Simulation summary

trigonal Hf$_{2}$Zr$_{4}$CN$_{5}$ [P3m1, No. 156] by SevenNet-0 (machine-learned potential) → elastic modulus C$_{44}$ 123.4 GPa, Poisson's ratio from the Hill-averaged bulk and shear moduli 0.319, longitudinal sound velocity v$_{l}$ (polycrystalline) 6.627 km/s, isotropic aggregate V$_{S}$ 3.415 km/s, Debye temperature derived from elastic moduli 494.0 K
hexagonal WReS$_{2}$Se$_{2}$ [P-6m2, No. 187] by PBE+D3(BJ) → DOS within ~0.2 eV of E$_{F}$ 0.443 states/eV per atom, spin polarization near the Fermi level 8.21 %, largest local spin magnetic moment μ$_{spin}$ 0.324 μB
orthorhombic TaW$_{6}$ [Fmmm, No. 69] by PET-OMAD-S (machine-learned potential) → Hill shear modulus 106.6 GPa, VRH Young's modulus 283.3 GPa
tetragonal CuInTe$_{2}$ [I-42d, No. 122], +2.25% biaxial strain in the (110) plane by PET-MAD-S 1.6 (machine-learned potential) → mean atomic volume 31 Å³/atom; vs lab value: unstrained CuInTe2 (I-42d): volume = 29.33 Å³/atom (diffraction)
monoclinic ordered In$_{0.75}$Al$_{0.25}$N [C2/m, No. 12], -1% uniaxial strain along [010] by GFN1-xTB (tight binding) → mean atomic volume 13 Å³/atom
cubic Ru$_{2}$FeV [Fm-3m, No. 225] by SevenNet-l3i5 (machine-learned potential) (remark: without LO-TO splitting) → highest Γ-point phonon frequency 149 cm^-1
trigonal Fe$_{2}$PdNi [P3m1, No. 156] by EAM (force field) → compression modulus 132 GPa
CuAl5 [P-3m1], -4.5% uniaxial strain along [0001], other dimensions held by r2SCAN → DOS within ~0.4 eV of E$_{F}$ 0.324 states/eV per atom, ΔE vs. the undeformed cell 15.27 meV per atom, uniaxial stress (tension positive) -7.066 GPa
Fe2PtPdNi4 [Pmmm] by MACE-MPA-0 (machine-learned potential) → formation enthalpy -0.1 eV atom⁻¹
rhombohedral LaPb$_{2}$TaO$_{6}$ [R3, No. 146], R3 order with 59% unlike pairs by HSE06@PBE → calculated band gap 3.4 eV
orthorhombic Ba$_{3}$HfZr$_{2}$O$_{9}$ [Cmmm, No. 65] by PBEsol → mean atomic volume 15 Å³/atom
trigonal Cd$_{4}$SSe$_{2}$Te [P3m1, No. 156] by PET-OMat-S (machine-learned potential) → lowest optical phonon frequency at Γ (imaginary shown as negative) 26.65 cm^-1
trigonal ordered Si$_{0.5}$Ge$_{0.25}$Sn$_{0.25}$ [P3m1, No. 156], +1.6% uniaxial strain along [11-20] by PET-MAD-S 1.6 (machine-learned potential) → mean atomic volume 24 Å³/atom
KRb3Ni2O4 [Amm2], -2.4% biaxial strain in the (001) plane by r2SCAN (remark: doubtful: it includes the strain energy of another functional's geometry) → ΔE vs. the undeformed cell -3.089 meV per atom
trigonal ScGe$_{2}$SbTe$_{5}$ [P3m1, No. 156] by PBE0 (remark: doubtful: the k-points may have missed a band edge, or a crossing of bands) → calculated band gap 1.3 eV
Be3ZnO4 [I-42m], +1.5% biaxial strain in the (001) plane by PBEsol → calculated band gap 4.3 eV
orthorhombic CaPbNb$_{2}$O$_{6}$ [Amm2, No. 38], -1.5% uniaxial strain along [100] by PBEsol → mean atomic volume 13 Å³/atom
tetragonal BaCuZrO$_{4}$ [I4mm, No. 107] by PBE+U (remark: doubtful) → DOS within ~0.2 eV of E$_{F}$ 0.094 states/eV per atom
Sc5In2N7 [Immm], Immm order with 29% unlike pairs by LDA (remark: doubtful: it includes the strain energy of another functional's geometry) → energy relative to the Immm ordering with 48% unlike pairs -13.00 meV per atom
tetragonal Ba$_{2}$SbTaO$_{6}$ [P4/mmm, No. 123] by PET-OMat-S (machine-learned potential) → lowest optical phonon frequency at Γ (imaginary shown as negative) -109.7 cm^-1
Nb [Im-3m], at 8 GPa by PBEsol → lattice parameter along the a axis 3.224 Å, calculated density 9.207 g/cc, mean nearest-neighbour distance 2.792 Å, minimum first-shell distance around Nb 2.792 Å, maximum distance from Nb to its first-shell neighbors 2.792 Å, relative change in volume ΔV/V$_{0}$ -3.870 %; vs lab value: Nb (Im-3m) at ambient pressure: a = 3.3 Å (293 K, X-ray diffraction), density = 8.57 g/cm³ (at STP)
rhombohedral ScInO$_{3}$ [R32, No. 155], +1.6% uniaxial strain along [11-20] by PET-OMAD-S (machine-learned potential) → mean atomic volume 12 Å³/atom
HfNbW2Si4 [Pmm2] by PET-OMat-S (machine-learned potential) → mean atomic volume 16 Å³/atom
1T-HfS$_{2}$, +2.25% shear strain between [1-100] and [11-20] by LDA → calculated band gap 0.5 eV; vs lab value: unstrained HfS2 (P-3m1): band gap = 2.06 eV (20 K, transmittance and thermoreflectance)